Formula  Symmetry  Method  Atomic volume [Å³ per atom]  measured
monoclinic NaSb₅Te₈  P2/m  r²SCAN+rVV10  32  -
trigonal GaLiAs  P3̄m1  DFT (r2SCAN)  19  -
monoclinic KGeTaO₅  C2/c  DFT (r2SCAN)  14  KGeTaO5 (Pna21): volume = 15.31 Å³/atom (diffraction)
NiSc4N4  I4/mmm  DFT (r2SCAN)  12  -